PET-OMat-S (machine-learned potential) gives tetragonal VTl₂F₄ [I4/mmm, No. 139] a shear modulus (Hill average) of 9.12 GPa, a Young's modulus (Hill average) of 25.47 GPa, an elastic constant C11 of 93.08 GPa, an elastic constant C12 of 22.65 GPa, an elastic constant C13 of 24.36 GPa and an elastic constant C33 of 52.14 GPa.
HSE06 gives rhombohedral ordered K₀.₅Na₀.₅Sr₀.₅Ca₀.₅I₃ [R3, No. 146] (-1% [112̄0] uniaxial strain) a theoretical smallest direct gap of 5.226 eV.
PBEsol gives B1 MgS a volume of 17.4 Å³ per atom. When it is measured, the volume is 17.61 Å³/atom (diffraction).
PBEsol predicts that triclinic Fe₃As₂O₈ [P1̄, No. 2] has a lowest optical phonon at the zone centre (negative if imaginary) of -29.35 cm⁻¹.
LDA gives CuSiO3 [Pmma] (-1.6% biaxial strain in the (001) plane) (remark: not the ground state) a largest spin moment on one atom of 0.636 μB.
rMS-RPBEl predicts that tetragonal Rh₅Co [P4/mmm, No. 123] (remark: doubtful: it includes the strain energy of another functional's geometry) has an energy of formation of 0.03 eV per atom.
r2SCAN gives MgZnO2 [P3m1] a density of 4.273 g/cm³, a mean distance to the nearest neighbour of 1.971 Å, a lattice constant a of 3.262 Å, a lattice constant c of 5.130 Å and a shortest distance from Zn to another atom of 1.982 Å.
MACE-MPA-0 (machine-learned potential) gives MoCo2Pt [I4/mmm] (remark: without LO-TO splitting) a top optical phonon of 220 cm⁻¹.
r2SCAN predicts that SrPb2As2 [P-3m1] has a theoretical band gap of 0.39 eV.
MACE-MPA-0 (machine-learned potential) predicts that tetragonal Sc₃HfCd₄ [P4/mmm, No. 123] has an elastic constant C44 of 62.41 GPa and a Poisson's ratio (Hill average) of 0.313.
r2SCAN predicts that TiVNi8 [Pmmm] has an energy of formation of -0.12 eV per atom.
r2SCAN gives monoclinic Cs₂TiF₂I₄ [C2/m, No. 12] a volume of 39.7 Å³ per atom.
HSE06 predicts that orthorhombic ordered Sc₀.₂Al₀.₈N [Immm, No. 71] ((001) plane strained biaxially by -1.2%) has a reflectance at 589 nm of 15.97 %, a refractive index at 589 nm of 2.331, an extinction coefficient at 589 nm of 0.000, a refractive index at 193 nm of 2.789 and an extinction coefficient at 193 nm of 0.609. Experimentally, Sc0.2Al0.8N (wurtzite, P63mc) has a refractive index of 2.124 (film, at 1550 nm, in the basal plane, prism coupling).
r2SCAN predicts that MgZn2O3 [I-4m2] (+2% biaxial strain in the (110) plane) has a volume of 11.9 Å³ per atom.
PBEsol gives hexagonal GaNbCN [P6̄m2, No. 187] an energy of formation of -0.15 eV per atom.
PET-OMAD-S (machine-learned potential) gives InAl2N2Sb [Cm] an energy of formation of -0.43 eV per atom.
PBEsol gives orthorhombic Cr₄CoNiB₄ [Pmmm, No. 47] (+2% (100) biaxial strain, out-of-plane dimension fixed) a density of states within about 0.2 eV of the Fermi level of 0.692 states/eV per atom, an energy relative to the unstrained cell of 13.69 meV/atom and a mean in-plane stress, positive in tension of 12.31 GPa.
MEAM (force field) gives trigonal Fe₂Mn [P3̄m1, No. 164] (remark: without LO-TO splitting) a top optical phonon of 256 cm⁻¹.
SevenNet-0 (machine-learned potential) gives tetragonal Tl₂AsBi [I4̄2d, No. 122] a bulk modulus of 31 GPa.
PBEsol predicts that Zn2SiO4 [I-42d] (remark: without LO-TO splitting) has a top optical phonon of 909 cm⁻¹.
r2SCAN predicts that orthorhombic TaVGe [Imma, No. 74] has a longest distance from Ge to its first shell of neighbours of 2.943 Å.
r²SCANh predicts that rhombohedral KBiSSe [R3m, No. 160] (R3m ordering, 33% unlike pairs) has a theoretical band gap of 2.07 eV.
r2SCAN predicts that tetragonal Cd₂TiO₄ [P4₃22, No. 95] has a density of 6.077 g/cm³, a mean distance to the nearest neighbour of 2.034 Å, a lattice constant a of 6.482 Å, a lattice constant c of 8.757 Å and a mean distance from the Cd site to its first shell of neighbours of 2.271 Å.
PBEsol gives Y2Ag [P-62m] (at 4 GPa) a density of states within about 0.2 eV of the Fermi level of 0.745 states/eV per atom.